{"formula": "MnP-type NiSi", "sg": "Pnma, orthorhombic", "case": "biaxial ε∥ = +2.4%, (001) plane", "xc": "GGA-PBEsol", "volume [Å³ per atom]": 12.1, "measured": "unstrained NiSi (Pnma): volume 12.09 Å³/atom (diffraction)"}
{"formula": "Cr3WN4", "sg": "P-6m2, hexagonal", "case": "biaxial ε∥ = -0.8%, (11-20) plane", "xc": "SevenNet-0 (machine-learned potential)", "strain energy per atom [meV atom⁻¹]": 1.667, "mean in-plane stress σ∥ (positive = tensile) [GPa]": -3.667}
{"formula": "LaTl2", "sg": "P63/mmc", "xc": "GGA-PBEsol", "calculated electronic band gap [eV]": 0.00}
{"formula": "Sn3Y", "sg": "Fm-3m, cubic", "case": "1 GPa", "xc": "GGA-PBEsol", "lowest ω_opt(Γ) (< 0 if imaginary) [cm⁻¹]": 79.01}